DFT results

* NbMoN2 (Pnnm): DFT (PBEsol) resistivity at 300 K 26.1 μΩ cm
* SrAgCuSi2 (I-4m2): DFT (PBEsol) resistivity at 300 K 10.8 μΩ cm
* Y5Mg (P-6m2, #187): DFT (PBEsol) (remark: doubtful) resistivity at 300 K 190.3 μΩ cm
* Mg2Rh (I4/mcm, #140): DFT (PBEsol) resistivity at 300 K 6.3 μΩ cm
* SrLaIr (P3m1): DFT (PBEsol) resistivity at 300 K 43.6 μΩ cm
* ZrTiSi (Ima2, #46): DFT (r2SCAN) resistivity at 300 K 28.2 μΩ cm
* MgLaZnIn2 (I4mm, #107): DFT (r2SCAN) resistivity at 300 K 22.0 μΩ cm
* ordered HfIn0.5Ga0.5 (Amm2, #38): DFT (PBEsol) resistivity at 300 K 31.2 μΩ cm
* SrCa4Mg (P4/mmm, #123): DFT (r2SCAN) resistivity at 300 K 15.4 μΩ cm
* Ti2RhSi2 (P4/mbm, #127): DFT (PBEsol) (remark: doubtful) resistivity at 300 K 82.8 μΩ cm
* CaCuSi3 (I4mm, #107): DFT (PBEsol) resistivity at 300 K 12.9 μΩ cm
* Ti6CN5 (P-31m, #162): DFT (PBEsol) resistivity at 300 K 22.9 μΩ cm
* LaTiAu2Ga (I-4m2, #119): DFT (PBEsol) resistivity at 300 K 84.9 μΩ cm
* TiWB (Cmcm, #63): DFT (r2SCAN) resistivity at 300 K 12.8 μΩ cm
* titanium monoboride (I41/amd, #141): DFT (PBEsol) resistivity at 300 K 20.3 μΩ cm [lab value: TiB (rhombic, Pnma): resistivity 40 μΩ cm]
* Zr6Ge2Al (P-62m, #189): DFT (PBEsol) resistivity at 300 K 97.7 μΩ cm
* HfTi3C2N2 (P4/mmm, #123): DFT (PBEsol) resistivity at 300 K 19.8 μΩ cm
* Mo2H (I41/amd, #141), on the lattice of V2H: DFT (r2SCAN) resistivity at 300 K 42.0 μΩ cm
* ordered Hf0.25Ti0.75N (Pmmm, #47): DFT (PBEsol) resistivity at 300 K 19.6 μΩ cm
* HfGe (P63/mmc, #194), started as NiAs type: DFT (PBEsol) (remark: doubtful: two programs disagree under PBEsol) resistivity at 300 K 25.2 μΩ cm [lab value: HfGe (Pnma): resistivity 160 μΩ cm (polycrystal, 293 K, four-probe)]
* Nb4B2SnSb (P-6m2, #187): DFT (PBEsol) resistivity at 300 K 21.8 μΩ cm
* Sc2ZrN2 (Immm, #71): DFT (PBEsol) resistivity at 300 K 19.8 μΩ cm
* Zr2SbS (R3m, #160), on the lattice of Ti2SbS: DFT (r2SCAN) resistivity at 300 K 18.0 μΩ cm
* LaCuAuAg (R3m, #160): DFT (r2SCAN) resistivity at 300 K 30.8 μΩ cm